Calculated properties

1. CuNiCo2O4 in P2/m: a learned potential, harmonic, on a structure that the potential relaxed and DFT didn't lowest optical phonon at Γ (negative if imaginary) by a learned potential 134 cm⁻¹, highest phonon at Γ without the LO shift by a learned potential 568 cm⁻¹, lowest phonon among the waves that double the cell (negative if imaginary) by a learned potential 93 cm⁻¹, most imaginary phonon (negative, or 0 if there is none) by a learned potential 0 cm⁻¹, top of the phonon spectrum by a learned potential 573 cm⁻¹, mean phonon frequency by a learned potential 306 cm⁻¹
2. CuSbSe2 (copper antimony diselenide) in P3m1: r²SCAN density 6.06 g/cm³, energy above competing phases 50 meV/atom, cohesive energy 3.07 eV/atom
3. HgInGaS4 in I-4: r2SCAN+rVV10 density 5.17 g/cm³, cohesive energy 3.31 eV/atom
4. BiSI (bismuth sulfoiodide) in Pmmn: r²SCAN electronic permittivity by r2SCAN 8.57
5. NaWNF4 in Cc: r²SCAN energy of formation -2.44 eV/atom
6. HgPt2Te2 in R-3m: r2SCAN+rVV10 highest plasma frequency of any direction 6.02 eV, mean plasma frequency within the layers 6.02 eV
7. LiZrCd2 in Fm-3m: r²SCAN volume 19.9 Å³/atom
8. LiSCN (lithium thiocyanate) in C2/m: r2SCAN+rVV10 density 1.59 g/cm³, energy above competing phases 139 meV/atom, cohesive energy 4.74 eV/atom
9. Sr2TiGeO6 in P4/mmm: r²SCAN volume 11.5 Å³/atom
10. HgF (mercurous fluoride) in I4/mmm: r²SCAN volume 18.5 Å³/atom; vs experimental value: volume 18.25 Å³/atom (diffraction)
11. CsAu2Zn in R-3m: r²SCAN energy of formation -0.29 eV/atom
12. Ti2Ru in I4/mmm: isotropic Eliashberg theory in PBEsol superconducting temperature by isotropic Eliashberg theory 0.5 K
13. Cu2ZnGa in Pmmn: r²SCAN energy of formation -0.10 eV/atom
14. dolomite-type MgCd(CO3)2 in R-3: r²SCAN density-of-states mass of the electrons 1.35 mₑ, electron mass in the lightest direction 0.64 mₑ, electron mass in the heaviest direction 6.26 mₑ, electrons' distance to the next band at their edge 1.55 eV, density-of-states mass of the holes 14.62 mₑ, hole mass in the lightest direction 2.47 mₑ
15. CsNbS3 in Cmc21: HSE06 calculated least direct gap 1.36 eV
16. TiP (titanium phosphide) in Fm-3m: linear response in PBEsol electron-phonon coupling λ 0.64
17. YbAgPb in P-6m2: r²SCAN energy of formation -0.46 eV/atom
18. PdCu4Al2 in R-3m: r2SCAN, from the optical spectrum plasma energy of the free electrons 8.35 eV
19. KLi2ZrP2 in P-3m1: r2SCAN+rVV10 net moment 0.00 μB/atom
20. KSn2I5 in I4/mcm: r2SCAN+rVV10 holes' distance to the next band at their edge 0.22 eV, electrons' least distance to the next band, among the states near their edge 0.62 eV, holes' least distance to the next band, among the states near their edge 0.00 eV, mean mass of the heavier carrier 1.65 mₑ, contrast between the electrons' and the holes' directions 5.6
21. Ca4NiBN4 in P4/mmm: r²SCAN volume 14.6 Å³/atom
22. CaTiN2 in P6_3/mmc: r²SCAN volume 11.5 Å³/atom; vs experimental value: CaTiN2 (Pmmn): volume 13.41 Å³/atom (293 K, diffraction)
23. BaZn2P2 in P-3m1: DD-r2SCANH with spin-orbit coupling excess of the least direct gap over the band gap by DD-r2SCANH 0.33 eV
24. antiperovskite Lu3InN: r²SCAN volume 20.2 Å³/atom; vs experimental value: volume 20.39 Å³/atom (diffraction)